Computed values

Q: What does r2SCAN give for mercury indium sulfide [#111]?
A: The average electron effective mass is 0.18 mₑ.

Task: estimate the GLLB-SC result for Li2AsPS6 [#8] ((100) in-plane biaxial strain of +3%).
Answer: average electron effective mass 2.35 mₑ

Q: What does GLLB-SC give for BaPbZr2O6 [#123]?
A: The average electron effective mass is 0.79 mₑ.

Q: What does PBE give for InBN2 [#160]?
A: The average electron effective mass is 0.15 mₑ.

Q: What does GFN1-xTB (tight binding) give for ZrSi4GeN8 [#82] ((001) in-plane biaxial strain of -1.6%)?
A: The average electron effective mass is 3.58 mₑ.

Task: estimate the vdW-DF2 result for BaSrSb4O12 [P2/m] (+2.25% uniaxial strain along [100]).
Answer: average electron effective mass 0.39 mₑ

Task: estimate the LAK result for KLaTi2O6 [#38].
Answer: average electron effective mass 1.03 mₑ

Q: What does SCAN give for SrAl2SnO6 [I-42m]?
A: The average electron effective mass is 0.37 mₑ.

Q: What does PBE give for LiSbTe2 [#166]?
A: The average electron effective mass is 0.15 mₑ.

Q: What does PBEsol give for BaCaTi2O6 [#225] ((001) in-plane biaxial strain of +1.2%)?
A: The average electron effective mass is 0.55 mₑ.

Task: estimate the PBEsol result for Rb2TeCl3Br3 [#160] (+1.5% uniaxial deformation along [11-20]) (remark: doubtful).
Answer: average electron effective mass 0.47 mₑ

Q: What does PBEsol give for cubic SrTiO3 [Pm-3m] (-3% uniaxial strain along [111])?
A: The average electron effective mass is 0.52 mₑ.
Measurements on SrTiO3 (Pm-3m) find an electron mass of 1.8 mₑ (roughly, a density-of-states mass, at light doping, below 9 K, from the electronic specific heat, on Nb-doped single crystals).

Task: estimate the LDA result for ScGe2SbTe5 [#156] (shear strain of +1.5% between the [11-20] and [0001] directions).
Answer: average electron effective mass 0.38 mₑ

Task: estimate the PBEsol result for RbMg4LaAs4 [#10] (remark: doubtful).
Answer: average electron effective mass 0.40 mₑ

Task: estimate the optB88-vdW result for trigonal GST (-2% uniaxial deformation along [11-20]).
Answer: average electron effective mass 0.11 mₑ

Q: What does PBE give for Zn3Sc2O6 [#160]?
A: The average electron effective mass is 0.34 mₑ.

Q: What does PBEsol give for GaN [R-3m]?
A: The average electron effective mass is 0.20 mₑ.
Measurements on GaN (P63mc) find an electron mass of 0.22 m_e (300 K, experimental literature value).

Task: estimate the r2SCAN result for barium indium tantalate [#225] (remark: doubtful).
Answer: average electron effective mass 2.46 mₑ

Task: estimate the PBEsol result for YLuSe2F2 [#166] ((0001) in-plane biaxial strain of +0.8%).
Answer: average electron effective mass 0.52 mₑ

Task: estimate the PBEsol result for LiInHf2O6 [R3].
Answer: average electron effective mass 0.50 mₑ

Q: What does PBEsol give for InGaScAlO6 [#8] ((001) in-plane biaxial strain of +1.5%)?
A: The average electron effective mass is 0.32 mₑ.

Q: What does LDA give for YGa2N3 [#164] (same cell size and shape as YSc2N3)?
A: The average electron effective mass is 0.25 mₑ.

Task: estimate the PBEsol result for AlScGa6N8 [#12].
Answer: average electron effective mass 0.22 mₑ

Q: What does GLLB-SC give for Zn2STe [#160] ((0001) in-plane biaxial strain of -0.8%)?
A: The average electron effective mass is 0.16 mₑ.